Calculated properties

formula & space group & case & method & result & experiment \\
\hline
KLuZnSe3 & Cmcm & - & r2SCAN meta-GGA & average electron effective mass 0.44 mₑ & - \\
ZrO(C4O4) & P4/m & - & r2SCAN meta-GGA & electronic part of the relative permittivity (εel) 3.53 & - \\
fluorite-type CoF2 & - & - & r2SCAN+U & atomic volume 10.3 Å^3/atom & CoF2 (P42/mnm): volume 11.68 Å³/atom (diffraction) \\
CsCl-type SrCd & - & non-spin-polarized & r2SCAN meta-GGA & D_calc 5.04 g/cm³; cohesive energy of the solid 1.77 eV/atom; D(EF) 0.707 per eV per atom & - \\
YGaI & P-3m1 & - & r2SCAN+rVV10 & spin polarization P of the electric current (P < 0 for minority spin) 0.0 %; vF (rms) 2.81 10⁵ m/s; lowest Drude plasma frequency in any crystal direction 0.71 eV; bulk resistivity times mean free path, ρ0λ 93.2 10⁻¹⁶ Ω m²; ρ0λ along the optimal transport axis 71.6 10⁻¹⁶ Ω m²; ρλ along the worst axis 234.7 10⁻¹⁶ Ω m² & - \\
LiCaHg & P-6m2 & wavelength: 633, thickness: 10 & DFT (PBEsol) & a* value -1; color coordinate b* 7; chroma 7; solar-weighted absorptance of a planar surface 22 %; daylight transmittance at a film thickness of 10 nm 58 %; width of the spectral range with hyperbolic behavior 0.00 eV & - \\
MoMnB2 & Amm2 & - & PBEsol, Reuss's bound at 300 K & Reuss-averaged bulk modulus at room temperature (PBEsol) 279.9 GPa & - \\
Cs4BaAs2 & P42/mcm & - & r2SCAN+rVV10 & D_calc 4.58 g/cm³; cohesive energy of the solid 2.33 eV/atom & - \\
SrBi & P63/mmc & - & r2SCAN meta-GGA & transparency bandwidth above the lowest plasmon energy 0.00 eV; width of the spectral range with hyperbolic behavior 1.50 eV; chroma 6; CIELAB lightness 68; a* value -2; color coordinate b* -6 & - \\
LiAlTiO4 & P4122 & - & r2SCAN with independent particles and G0W0's gap, where absorption reaches 1 per μm & threshold energy hν for an absorption coefficient of 1 per micron 5.72 eV & - \\
ThZn2C2 & P-3m1 & - & r2SCAN meta-GGA & calculated direct gap Eg^dir 1.23 eV & - \\
BeP2N4 & Fd-3m & temperature: 300, bands: hse06, carriers: electrons, doping: 19 & AMSET (r2SCAN's bands fitted to HSE06's, with spin-orbit coupling) & polar optical phonon (POP) fraction of intrinsic electron scattering at room temperature 79 %; polar optical phonon scattering rate of electrons in the pure crystal at room temperature 2.4 per ps; n-type electrical conductivity from AMSET at a carrier density of 10¹⁹ cm⁻³ and T = 300 K 321 S/cm; n-type Seebeck coefficient S (10¹⁹ cm⁻³, 300 K, AMSET) -291 μV/K & - \\
RhAsTe & P213 & - & r2SCAN meta-GGA & atomic volume 19.9 Å^3/atom & - \\
LiAlMo2O8 & C2 & - & r2SCAN meta-GGA & atomic volume 23.0 Å^3/atom & LiAlMo2O8 (P-1): volume 12.83 Å³/atom (diffraction) \\
CaIr2SiP & I4mm & - & DFT (PBEsol) & atomic volume 15.9 Å^3/atom & - \\
RbAgTe & Pmma & - & a calculation of effective masses (r2SCAN on HSE06+D3's structure, without spin-orbit coupling) & avg. mh* 0.74 mₑ; electron effective mass for density of states calculations 0.66 mₑ; smallest principal value of the conduction-band effective mass tensor 0.22 mₑ; heaviest principal electron mass 0.97 mₑ; energy separation to the next conduction band at the CBM 0.57 eV; m*_DOS,h 0.81 mₑ & - \\
KAgSe & P4/nmm & - & a calculation of effective masses (r2SCAN on HSE06's structure, without spin-orbit coupling) & avg. mh* 0.95 mₑ; electron effective mass for density of states calculations 0.19 mₑ; smallest principal value of the conduction-band effective mass tensor 0.19 mₑ; heaviest principal electron mass 0.23 mₑ; energy separation to the next conduction band at the CBM 2.14 eV; m*_DOS,h 3.31 mₑ & - \\
LiPd & R-3m & - & phonons alone in PBEsol, at 300 K & electron mean free path λ (300 K) 31.7 nm & - \\
Zr2BBi & P63/mmc & - & DFT (PBEsol) & atomic volume 19.3 Å^3/atom & - \\
CsRb2Au5Zn2 & Amm2 & - & r2SCAN meta-GGA & D_calc 8.51 g/cm³; energy relative to the most stable decomposition products 43 meV per atom; cohesive energy of the solid 2.53 eV/atom; D(EF) 0.20 per eV per atom & - \\
ScNb3C4 & P4/mmm & - & r2SCAN+rVV10, from the Fermi surface & average plasma frequency 5.01 eV & - \\
Be2VO3F3 & C2 & - & r2SCAN meta-GGA & atomic volume 13.1 Å^3/atom & - \\
NaZnScSe3 & Pnma & - & r2SCAN+rVV10 & atomic volume 22.7 Å^3/atom & - \\
ZrSn & Fm-3m & - & r2SCAN+rVV10 & magnetic moment per atom 0.00 μ_B/atom & - \\
BaTeO3 & R3c & - & HSE06 hybrid DFT & atomic volume 18.0 Å^3/atom & BaTeO3 (P21/m): volume 18.76 Å³/atom (diffraction) \\
BaAlSiBi & I4/mmm & wavelength: 555, thickness: 10 & r2SCAN, from the optical spectrum & Drude plasma energy ħω_p 4.45 eV & - \\
K3Li3Be5F16 & P-1 & - & r2SCAN+rVV10 & enthalpy of formation -3.35 eV/atom & - \\
LiNbWO6 & P3 & - & r2SCAN meta-GGA & magnetic moment per atom 0.00 μ_B/atom & - \\
HfS3 & P21/m & - & a calculation of effective masses (r2SCAN on HSE06+D3's structure, without spin-orbit coupling) & effective hole mass mh* along the direction of smallest mass 0.37 mₑ; mh* along the heaviest direction 3.25 mₑ; splitting between the top two valence bands at the VBM 0.24 eV; smallest splitting between the lowest and next conduction bands near the conduction band minimum 0.68 eV; minimum splitting between the top two valence bands near the VBM 0.03 eV; magnitude of the exchange splitting of the conduction band edge 0.00 eV & - \\
Rh2UO6 & P42/mnm & - & r2SCAN meta-GGA & atomic volume 11.8 Å^3/atom & - \\
LaN2 & C2/c & - & r2SCAN meta-GGA & enthalpy of formation -1.02 eV/atom & - \\
Cs2GeBrCl3 & Imm2 & - & r2SCAN+rVV10 & D_calc 3.54 g/cm³; energy relative to the most stable decomposition products 34 meV per atom; cohesive energy of the solid 3.27 eV/atom & - \\